First-principles data

Crystal & Symmetry & System & Method & Remark & Result & measured \\
\hline
CuAu-ordered GaInSb$_{2}$ & P$\bar{4}$m2, no. 115 & - & LDA (VWN) & doubtful: it includes the strain energy of another functional's geometry & enthalpy of mixing ΔH$_{mix}$ from the F$\bar{4}$3m end members InSb and GaSb 15.10 meV per atom & - \\
PtCrSb2 & P-3m1 & - & PBEsol & - & elastic modulus C$_{12}$ 76.69 GPa; elastic modulus C$_{13}$ 76.86 GPa; elastic modulus C$_{33}$ 188.5 GPa; elastic modulus C$_{44}$ 43.76 GPa; maximum atom-resolved spin moment 2.860 μ_B; ν$_{H}$ 0.332 & - \\
tetragonal In$_{2}$PAs & P$\bar{4}$m2, no. 115 & - & HSE06@PBE & - & theoretical largest energy gap near the Fermi level 0.750 eV; theoretical HOMO-LUMO gap 0.750 eV & - \\
orthorhombic sodium lithium silver fluoride (Na$_{2}$LiAg$_{2}$F$_{5}$) & Imm2, no. 44 & - & r2SCAN+D3(BJ) & doubtful: it includes the strain energy of another functional's geometry & enthalpy of mixing ΔH$_{mix}$ from the Immm end members Na$_{3}$Ag$_{2}$F$_{5}$ and Li$_{3}$Ag$_{2}$F$_{5}$ 6.095 meV per atom & - \\
rhombohedral magnesium cadmium telluride (MgCdTe$_{2}$) & R3m, no. 160 & - & HSE06 & - & theoretical smallest direct gap 2.046 eV & - \\
zinc-blende CdTe & F-43m & (110) surface, 11.5 Å film & PBEsol & - & surface energy per unit area 0.28 J m-2 & - \\
L12 Ni$_{3}$Fe & Pm$\bar{3}$m, no. 221 & - & EAM (force field) & - & mean atomic volume 11.1 Å^3/atom & volume = 11.14 Å³/atom (diffraction) \\
In2AlAs3 & I-4m2 & (100) surface, 4.2 Å film & optB88-vdW & - & electron affinity (EA) 3.58 eV & - \\
orthorhombic titanium platinum silicide (TiPtSi$_{2}$) & Pmn2$_{1}$, no. 31 & (1 0 0) slab, 8.0 Å film & PBE & - & electronic DOS in a window of about ±0.2 eV centered on the Fermi energy 0.471 states/eV per atom & - \\
(1 0 0) monoclinic intermetallic GaAl$_{5}$ surface & C2/m, no. 12 & 6.0 Å film & PET-OMAD-S (machine-learned potential) & - & surface energy per unit area 1.07 J m-2 & - \\
cinnabar-type mercuric oxide & - & nitrogen substitutional on oxygen, under -0.75% of biaxial strain in the (0001) plane, 1 in 12 & PBE+D3(BJ) & - & lattice parameter a 3.622 Å; c 8.857 Å; mean dopant–neighbour distance over the 2 closest atoms 2.078 Å; ΔV$_{atom}$/V$_{atom}$ -0.092 % & - \\
trigonal SbBN$_{2}$ & P$\bar{3}$m1, no. 164 & - & rev-vdW-DF2 & - & lattice parameter a 2.861 Å; c 15.87 Å & - \\
Hg2SeTe & P3m1 & (11-20) surface, 8.8 Å film & RPBE+D3(BJ) & - & ionization potential (IP) 5.01 eV & - \\
trigonal calcium beryllium arsenide (CaBe$_{2}$As$_{2}$) & P$\bar{3}$m1, no. 164 & (11$\bar{2}$0) slab, 5.8 Å film & r2SCAN & - & surface energy per unit area 0.77 J m-2 & - \\
monoclinic cadmium lead tin sulfide (CdPb$_{3}$Sn$_{2}$S$_{6}$) & Pm, no. 6 & - & LDA & doubtful: it includes the strain energy of another functional's geometry & formation energy per atom -0.53 eV/atom & - \\
1T-tin diselenide & P$\bar{3}$m1, no. 164 & two-dimensional structure, 2 layers & LDA & - & electron affinity (EA) 5.44 eV & SnSe2 (P-3m1): electron affinity = 5.18 eV (n-type) \\
trigonal Al$_{2}$Hf$_{4}$CN & P$\bar{3}$m1, no. 164 & neutral carbon-on-nitrogen antisite, 32-atom cell, from the pure elements & PET-OMAD-S (machine-learned potential) & - & E$_{f}$ 1.48 eV & - \\
Cu2Sb-type manganese aluminum germanide & P4/nmm, no. 129 & neutral aluminum-on-manganese antisite, 24-atom cell & PBEsol & - & average outward breathing displacement of the defect's nearest neighbours 0.039 Å; largest host-atom relaxation distance 0.155 Å & - \\
orthorhombic tantalum fluoride (Ta$_{2}$F) & Fmmm, no. 69 & sulfur substitutional on fluorine, 1 in 12 & r2SCAN+D3(BJ)-ATM & - & electronic DOS in a window of about ±0.4 eV centered on the Fermi energy 0.615 states/eV per atom & - \\
orthorhombic ZnCd$_{3}$Te$_{2}$Se$_{2}$ & Cmm2, no. 35 & - & Stillinger-Weber (force field) & - & transverse elastic wave velocity in the polycrystal 2.086 km/s; Debye temperature from elastic constants 224.6 K & - \\
monoclinic tin germanide (Sn$_{3}$Ge) & C2/c, no. 15 & (0 0 1) slab, 6.0 Å film & PBEsol & - & average nearest-neighbor distance 2.851 Å; geometric slab thickness excluding atomic radii 4.554 Å; closest atom–atom distance 2.489 Å & - \\
IrCoAl2 & - & (110) film, about 8 Å thick & PBEsol & - & lattice parameter a 4.128 Å; b-axis length 5.838 Å; average nearest-neighbor distance 2.479 Å; thickness between the outermost atoms 6.395 Å & - \\
(11$\bar{2}$0) trigonal GaAl$_{2}$P$_{2}$As surface & P3m1, no. 156 & 3.9 Å film & SCAN & - & electron affinity (EA) 3.68 eV & - \\
BiSb & R3m & (11-20) surface, 6.7 Å film & PBEsol & - & ionization potential (IP) 4.53 eV & - \\